crystal, symmetry, system, experiment, method, remark, result
Zr3Au3Cu2, P-62m, "(10-10) surface, 5.9 Å film", -, DFT (PBEsol), -, work function 3.87 eV
Rh4PtAl5, P4/mmm, "(110) surface, 4.2 Å film", -, HISS, -, calculated E_g 0.00 eV
CaMgS2O8, "P-3m1, #164", "Cu at the Mg position, 1 in 6", -, r2SCAN+rVV10, -, calculated widest DOS gap near the Fermi level E_F 5.330 eV; calculated E_LUMO − E_HOMO 0.000 eV
SrMgAgAuZn, "C2, #5", -, -, TM, doubtful: it includes the strain energy of another functional's geometry, mixing energy relative to SrMgAg2Zn and SrMgAu2Zn in the Imm2 structure -24.78 meV per atom
CsAuF6, "R-3m, #166", "(11-20) slab, 4.0 Å film", -, HSE06 hybrid DFT, -, calculated smallest valence-to-conduction band gap at the same k-point 4.752 eV
HfSiSe4, "I41/a, #88", -, -, r2SCAN meta-GGA, -, atomic volume 21.9 Å^3/atom
Rb3K2CuP2, "R-3m, #166", -, -, HISS, -, calculated E_g 1.96 eV
BaZrN2, "P4/nmm, #129", "(100) slab, 10.3 Å film", "bulk BaZrN2 (P4/nmm): smallest direct gap = 1.99 eV (298 K, diffuse reflectance)", DFT-LDA, -, calculated smallest valence-to-conduction band gap at the same k-point 1.351 eV
Ga7As2Sb5, "Cm, #8", "Ge at the Sb position (site 5 of 5), 1 in 15", -, WC, doubtful: it includes the strain energy of another functional's geometry, ΔE_sub 0.39 eV
Mg3La3AuIn2, "P31m, #157", "neutral antisite Mg on the In sublattice, 27-atom cell", -, HSE06 hybrid DFT, -, DOS within ~0.4 eV of E_F 0.705 states/eV per atom
YZr4Ru5, P4/mmm, "(110) surface, 9.2 Å film", -, r2SCAN+rVV10, -, DOS within ~0.2 eV of E_F 0.852 states/eV per atom
Mo2IrRh5, "Amm2, #38", "neutral antisite Mo on the Rh sublattice (site 2 of 3), 32-atom cell, from the pure elements", -, r2SCAN+SOC, doubtful: it includes the strain energy of another functional's geometry, formation energy E_f 0.15 eV
Sr2MgRh4Ge3, "C222, #21", "Bi at the Ge position (4-fold site), 1 in 9", -, r2SCAN meta-GGA, -, DOS within ~0.4 eV of E_F 0.420 states/eV per atom
Hf2TiMoN2, "Amm2, #38", "O at the N position (next to 4 Hf, 1 Mo and 1 Ti), 1 in 8", -, DFT (PBEsol), -, ΔE_sub -1.01 eV
ordered Cd0.5Zn0.5Te, "I-42d, #122", -, -, PET-OMat-S (machine-learned potential), -, E_form -0.47 eV per atom
In3GaP3Sb, Amm2, "(010) surface, 16.7 Å film", -, HSE06 hybrid DFT, -, mean nearest-neighbour distance 2.501 angstrom; film thickness (nucleus to nucleus) 16.82 angstrom; shortest interatomic distance 2.363 angstrom
Ac2SiBr2, "P-3m1, #164", "2D sheet, 2 layers", -, rVV10, -, electron affinity χ 4.33 eV
MgSc3Ni2, "P4/mmm, #123", "(110) slab, 6.7 Å film", -, r2SCAN meta-GGA, -, mean nearest-neighbour distance 2.693 angstrom; film thickness (nucleus to nucleus) 4.535 angstrom; shortest interatomic distance 2.490 angstrom
TlAsTe2, "R3m, #160", "neutral Cu in an interstitial position, 28-atom cell", undoped TlAsTe2 (amorphous): optical gap = 0.62 eV (300 K), TM, -, calculated widest DOS gap near the Fermi level E_F 0.442 eV; calculated E_LUMO − E_HOMO 0.000 eV
WNiSi, "Pnma, #62", "(001) slab, 13.9 Å film", -, HISS, doubtful: it includes the strain energy of another functional's geometry, E_surf 3.10 J m⁻²
LaHCl2, R3m, "sheet, 2 layers", -, rVV10, doubtful, ionisation energy 7.70 eV
LiMgFeO3, "C2, #5", "neutral Mg monovacancy, 36-atom cell", -, r2SCAN meta-GGA, -, mean outward displacement of first-shell atoms from the defect site 0.137 angstrom; largest atomic shift in the host crystal 0.238 angstrom
SrCaGe, "P31m, #157", "Ta at the Sr position, 1 in 9", -, optPBE-vdW, -, net μ_spin per cell 0.926 μB; largest local spin magnetic moment μ_spin 0.107 μB
NiB, "I41/amd, #141", -, -, DFT (PBEsol), -, DOS within ~0.2 eV of E_F 0.576 states/eV per atom
ZrCu2Ga, Fm-3m, "(110) surface, 8.7 Å film", -, r2SCAN+SOC, -, work function 4.51 eV
nadorite (PbSbO2Cl), -, -, -, PBE0, -, Hill-averaged shear modulus G_H 25.68 GPa; Hill-averaged Young's modulus 66.29 GPa; Poisson's ratio (Voigt–Reuss–Hill average) 0.291; v_L (polycrystal) 3.546 km/s; S-wave velocity of the polycrystalline material 1.926 km/s; Debye temperature (elastic) 239.7 K
K3AuSe2, R-3c, "neutral K vacancy, 24-atom cell, from the pure elements", -, r2SCAN+D3(BJ), doubtful: it includes the strain energy of another functional's geometry, formation energy E_f 3.36 eV
Ti7TaC4, "R3m, #160", "neutral N in an interstitial position, 24-atom cell", -, r2SCAN meta-GGA, -, largest atomic shift in the host crystal 0.077 angstrom
L12 TiIr3, "Pm-3m, #221", "Pt at the Ti position, 1 in 8", -, SevenNet-l3i5 (machine-learned potential), -, ΔE_sub 3.03 eV
La4Au3Ag, Pm, "Ba substituting for La (site 4 of 4), 1 in 16", -, r2SCAN+SOC, doubtful: it includes the strain energy of another functional's geometry, ΔE_sub 0.55 eV
Mg4NiCu2, "R-3m, #166", "(0001) slab, 21.0 Å film", -, DFT (PBEsol), -, DOS within ~0.2 eV of E_F 0.438 states/eV per atom
TaCoNi2, "I-4m2, #119", "(100) slab, 9.1 Å film", -, HSE06 hybrid DFT, -, DOS within ~0.2 eV of E_F 0.516 states/eV per atom